We ran HSE06+D3 on monoclinic BePdBr4 (No. 15) and found that its volume is 25.5 Å³/atom.

When hexagonal Th7Ge3 (No. 186) is calculated with LDA, the volume is 27.1 Å³/atom.

When orthorhombic Zr3NiPd2 (No. 63) is calculated with r²SCAN, the volume is 18.2 Å³/atom.

We ran r²SCAN on orthorhombic TaBeB2 (No. 63) and found that its volume is 8.8 Å³/atom.

Measurements on Na2Te (Fm-3m) find a volume of 32.60 Å³/atom (diffraction). We ran r2SCANh on antifluorite Na2Te and found that its volume is 32.1 Å³/atom.

We ran r²SCAN on monoclinic Bi2TcO5 (No. 15) and found that its volume is 13.7 Å³/atom.

When triclinic EuBe2(BO3)2 (No. 2) is calculated with r²SCAN, the volume is 10.3 Å³/atom.

When tetragonal Er2NiSb2 (No. 115) is calculated with r²SCAN, the volume is 24.0 Å³/atom.

We ran GGA-PBE on trigonal YCuAsH (No. 156) and found that its volume is 14.9 Å³/atom.

We ran GGA-PBE on tetragonal MnCu3Ge (No. 129) and found that its volume is 13.5 Å³/atom.

In the lab, BaSiN2 (Cmce) shows a volume of 15.09 Å³/atom (150 K, diffraction). When BaSiN2 (C2/c) is calculated with r2SCAN+rVV10, the volume is 16.0 Å³/atom.

In the lab, BaTeF6 (Fdd2) shows a volume of 16.11 Å³/atom (diffraction). When rhombohedral BaTeF6 (No. 166) is calculated with r²SCAN, the volume is 16.0 Å³/atom.

We ran r²SCAN on Ti2SiC MAX phase and found that its volume is 12.9 Å³/atom.

We ran GGA-PBE on monoclinic SiOI2 (No. 4) and found that its volume is 43.0 Å³/atom.

When orthorhombic VCl2 (No. 57) is calculated with r2SCAN+U+rVV10, the volume is 21.6 Å³/atom.

When Cs2K3AgAs2 (P63/mmc) is calculated with r2SCAN+rVV10, the volume is 37.5 Å³/atom.

When orthorhombic Sr2AgO3 (No. 71) is calculated with r²SCAN, the volume is 15.7 Å³/atom.

We ran GGA-PBEsol on SrFe2Si2 (I4/mmm) and found that its volume is 16.3 Å³/atom.

We ran r²SCAN on Rb2SbF5 (I4mm) and found that its volume is 20.5 Å³/atom.

When hexagonal ThAuIn (No. 186) is calculated with r²SCAN, the volume is 26.8 Å³/atom.

Measurements on CuFeO(PO4) (Pnma) find a volume of 10.77 Å³/atom (diffraction). When monoclinic CuFeO(PO4) (No. 15) is calculated with r²SCAN, the volume is 11.0 Å³/atom.

We ran r²SCAN on monoclinic NaYSe2 (No. 12) and found that its volume is 25.1 Å³/atom.

We ran HSE on rhombohedral BaC2 (No. 166) (spin-paired calculation) and found that its volume is 23.7 Å³/atom.

When tetragonal Sr3CuO2F4 (No. 123) is calculated with r²SCAN, the volume is 14.8 Å³/atom.

Experiment gives AgInS2 (Pna21) a volume of 24.22 Å³/atom (diffraction). When orthorhombic AgInS2 is calculated with r2SCAN+rVV10, the volume is 24.3 Å³/atom.

When Sr4Ag2C6Se5 (R32) is calculated with r2SCAN+rVV10, the volume is 20.7 Å³/atom.

We ran r²SCAN on orthorhombic V3MoIr2B4 (No. 25) and found that its volume is 10.3 Å³/atom.

When tetragonal TiTaOs2 (No. 123) is calculated with GGA-PBE, the volume is 15.5 Å³/atom.

Measurements on CuSCN (Pbca) find a volume of 16.53 Å³/atom (diffraction). When 3R β-CuSCN (No. 160) is calculated with r2SCANh, the volume is 17.2 Å³/atom.

When Eu2IrPd (Fm-3m) is calculated with r²SCAN, the volume is 22.0 Å³/atom.

We ran r²SCAN on monoclinic K3Cd2IrO6 (No. 12) and found that its volume is 14.4 Å³/atom.

We ran r2SCAN+rVV10 on tetragonal EuZnBi2 (No. 139) and found that its volume is 27.4 Å³/atom.